DFT results

formula, symmetry, system, method, remark, ω_max(Γ) [1/cm], observed
tetragonal HgPbSSe, P4/mmm, -, PET-OMat-S (machine-learned potential), without LO-TO splitting, 112, -
trigonal CoNiPd2, P3m1, -, EAM (force field), without LO-TO splitting, 277, -
tetragonal FeLaSi, P4/nmm, -, vdW-DF-cx, without LO-TO splitting, 391, -
orthorhombic MoW, Cmmm, uniaxial strain ε = -0.8% along [001], PET-OMat-S (machine-learned potential), without LO-TO splitting, 245, -
trigonal GaN3ScY, P3m1, -, SevenNet-l3i5 (machine-learned potential), without LO-TO splitting, 612, -
AlGa2BN4, Pm, -, MACE-MPA-0 (machine-learned potential), without LO-TO splitting, 867, -
trigonal Hg2SeTe, P3m1, at the lattice parameters of Cd2SeTe, PET-MAD-S 1.6 (machine-learned potential), without LO-TO splitting, 167, -
rhombohedral Hf3N8Si3, R-3m, -, PET-OMAD-S (machine-learned potential), without LO-TO splitting, 878, -
trigonal N6NiSc5, P-3m1, -, PET-OMat-S (machine-learned potential), without LO-TO splitting, 622, -
alpha-AlLiO2, -, -, PBE+D3(BJ), without LO-TO splitting, 719, -
tetragonal Au2Mn, I4/mmm, -, optB88-vdW, without LO-TO splitting, 184, -
tetragonal BaI4Li2, P-42m, -, PBE, without LO-TO splitting, 277, -
rutile O2Sn, -, uniaxial strain ε = +1.5% along [001], rigid-ion Morse (force field), without LO-TO splitting, 855, "unstrained O2Sn (rutile, P42/mnm): highest zone-centre phonon = 779.5 cm⁻¹ (powder, 80 K, Raman spectroscopy)"
monoclinic LuO3Sc, C2/m, -, MACE-MPA-0 (machine-learned potential), without LO-TO splitting, 630, -
tetragonal Al2AsP, P-4m2, -, PBEsol, without LO-TO splitting, 413, -
hexagonal MoSeTe, P-6m2, strained +3% in shear between [11-20] and [0001], r2SCAN+rVV10, without LO-TO splitting, 341, -
zinc blende AlP, F-43m, +0.8% isotropic strain within the (001) plane, PBEsol+D3(BJ), without LO-TO splitting, 444, unstrained AlP (F-43m): zone-centre TO phonon = 54.6 meV (300 K)
Cu3Co2Ni, P4/mmm, -, EAM (force field), without LO-TO splitting, 302, -
fluorite-type Al2Pt, -, -2% isotropic strain within the (001) plane, PBE, without LO-TO splitting, 306, -
Pd2SiGe, Pmc21, -, SevenNet-0 (machine-learned potential), without LO-TO splitting, 304, -
ScTaO4, P-1, +1.5% uniaxial strain along [100], PBEsol, without LO-TO splitting, 786, -
rhombohedral LiSbTe2, R-3m, -, PBEsol, without LO-TO splitting, 216, -
tetragonal O2Zr, P4_2/nmc, at 8 GPa, PET-MAD-S 1.6 (machine-learned potential), without LO-TO splitting, 676, "O2Zr (tetragonal, P42/nmc) at ambient pressure: highest zone-centre phonon = 648 cm⁻¹ (powder, Raman spectroscopy)"
tetragonal C2Hf5N3, I4/mmm, -, PET-OMat-S (machine-learned potential), without LO-TO splitting, 604, -
cubic Ca2O6PbTi, Fm-3m, -, MACE-MPA-0 (machine-learned potential), without LO-TO splitting, 780, -
rhombohedral Sb, R-3m, -1% isotropic strain within the (0001) plane, MACE-MPA-0 (machine-learned potential), without LO-TO splitting, 166, "unstrained Sb (R-3m): highest zone-centre phonon = 155.8 cm⁻¹ (single crystal, 7 K, femtosecond pump-probe reflectivity)"
InScN2, P3m1, -1% uniaxial strain along [1-100], PBEsol, without LO-TO splitting, 564, -
hexagonal Al5GaN6, P-6m2, -, PET-OMat-S (machine-learned potential), without LO-TO splitting, 719, -
HfTiO4, I-4m2, -, MACE-MPA-0 (machine-learned potential), without LO-TO splitting, 608, -
monoclinic Si3Sn, P2_1/m, -, GFN1-xTB (tight binding), without LO-TO splitting, 479, -
tetragonal AgO, P4_2/mmc, +0.8% isotropic strain within the (001) plane, PET-OMAD-S (machine-learned potential), without LO-TO splitting, 479, -
TiSiC2, P3m1, -, PBE, without LO-TO splitting, 790, -